DFT results

PET-OMat-S (machine-learned potential) run on InAl2P2As (P3m1) finished: lowest ω_opt(Γ) (< 0 if imaginary) = 54.14 cm-1
r2SCAN run on Au1 Cu1 (#123), on the lattice of CuIn finished: DOS within ~0.2 eV of EF = 0.319 states/eV per atom
HSE06@PBE run on ordered Cs0.5Rb0.5I4 (#7), +2% biaxial strain in the (001) plane finished: theoretical VBM–CBM gap = 2.6 eV
PBEsol run on Cl2 La2 P2 Sr1 (#9), +0.5% biaxial strain in the (001) plane finished: theoretical VBM–CBM gap = 1.0 eV
PBEsol run on Co1 Mo1 Ti1 (#46), +2.4% biaxial strain in the (100) plane finished: average volume per atom = 14 A^3/atom
PBE+D3(BJ) run on Ga1 In3 S1 Se3 (#156), -0.8% biaxial strain in the (0001) plane finished: strain along the (0001) plane normal = 0.607 %
WC run on Co1 Cu2 Pt2 (#160) finished: total magnetic moment per atom = 0.4 μB/atom
PBEsol run on ordered Ga0.5Al0.5P (#160) finished: electron effective mass m* = 0.25 m_e
r²SCAN+SOC run on ScTe (Fm-3m) finished: theoretical VBM–CBM gap = 0.0 eV
HSE06@PBE run on Ge2 Mg1 N4 Sn1 (#8), +2.4% biaxial strain in the (001) plane finished: theoretical VBM–CBM gap = 1.9 eV
PBE run on In1 Li1 O1 (#123) finished: DOS within ~0.4 eV of EF = 0.183 states/eV per atom
PET-OMat-S (machine-learned potential) run on C2 Mo1 Ta1 (#166) finished: average volume per atom = 11 A^3/atom
r2SCAN run on Nb1 Se4 Ti1 (#31) (remark: doubtful: the cells may differ in a second way, such as a distortion that only some of them made, so their differences needn't come from the stated change) finished: cell parameter along the b axis = 13.01 Å, unit-cell edge length c = 5.810 Å
PET-OMat-S (machine-learned potential) run on Al1 Ga1 In2 Sb4 (#160) finished: average volume per atom = 33 A^3/atom
MACE-MPA-0 (machine-learned potential) run on AuSbSSe (R3m) (remark: doubtful: it includes the strain energy of another functional's geometry) finished: E_f = 0.1 eV per atom
PBE+D3(BJ) run on Mo1 Re1 Te4 (#187) finished: DOS within ~0.2 eV of EF = 0.560 states/eV per atom, spin polarization near the Fermi level = 25.89 %, maximum local spin moment = 0.513 μ_B
PET-MAD-S 1.6 (machine-learned potential) run on GeAs2S2Te2 (I-4m2) finished: average volume per atom = 25 A^3/atom
PBE run on K4 P2 Zn1 (#166), -0.5% biaxial strain in the (0001) plane finished: average volume per atom = 34 A^3/atom [expt.: unstrained K4 P2 Zn1 (R-3m): volume = 34.53 Å³/atom (diffraction)]
PBEsol run on B1 N2 Sc1 (#123) finished: elastic stiffness coefficient c33 = 362.4 GPa, elastic stiffness coefficient c44 = 113.2 GPa, isotropic Poisson ratio (VRH) = 0.247, longitudinal wave speed cL in a polycrystal = 10.19 km/s, isotropic aggregate VS = 5.907 km/s, ΘD (elastic) = 934.0 K
PBE run on Zr2MoRh3 (R-3m), +3% biaxial strain in the (0001) plane finished: average volume per atom = 18 A^3/atom
PBEsol run on Co3 Ru1 Si8 (#166) finished: DOS within ~0.4 eV of EF = 0.353 states/eV per atom
PBEsol run on Cr1 Hf2 N5 Nb2 (#160) finished: lattice constant a = 3.110 Å, unit-cell edge length c = 37.27 Å, crystal density = 10.61 g/cm³, average nearest-neighbor distance = 2.165 Å, d_min(Hf–first shell) = 2.190 Å, longest center-to-vertex distance in the Hf coordination polyhedron = 2.208 Å
EAM (force field) run on Co5 Fe4 Pt1 (#65), +1% uniaxial strain along [001] finished: total energy per atom referenced to zero strain = 0.631 meV per atom, uniaxial stress σ (positive in tension) = 1.769 GPa
LDA run on Se6 Sn2 V1 (#164) finished: DOS within ~0.2 eV of EF = 0.391 states/eV per atom, spin polarization near the Fermi level = 69.46 %, maximum local spin moment = 1.513 μ_B
HSE06@PBE run on anti-Ruddlesden-Popper Ca4Sb2O (#139), +0.8% biaxial strain in the (001) plane finished: theoretical VBM–CBM gap = 1.7 eV
PET-OMat-S (machine-learned potential) run on Ag1 Nb1 P2 (#166) finished: E_f = -0.2 eV per atom
PBEsol run on layered perovskite RbLaTa2O7, +2% biaxial strain in the (110) plane finished: total energy per atom referenced to zero strain = 5.093 meV per atom, half-trace of the in-plane stress tensor (compression negative) = 2.822 GPa
PBEsol run on K1 S3 Ta1 (#161) finished: theoretical lowest direct bandgap = 0.496 eV
PBE run on Sc3In2AlN6 (C2/m) finished: lattice constant a = 13.83 Å, cell parameter along the b axis = 3.217 Å, unit-cell edge length c = 6.365 Å, crystal density = 5.701 g/cm³, average nearest-neighbor distance = 2.187 Å, conventional-cell β = 102.0 °
MACE-MPA-0 (machine-learned potential) run on IrCu3 (Pmm2) finished: compression modulus = 176 GPa
PBE run on ordered Sc0.5Al0.5N (#123), -1% biaxial strain in the (110) plane finished: lowest ω_opt(Γ) (< 0 if imaginary) = 112.7 cm-1
LDA run on ordered Sn0.125Ge0.125Si0.75 (#160), at 3 GPa (remark: doubtful: the gap is so narrow that the bands may be crossed or inverted) finished: theoretical lowest direct bandgap = 0.141 eV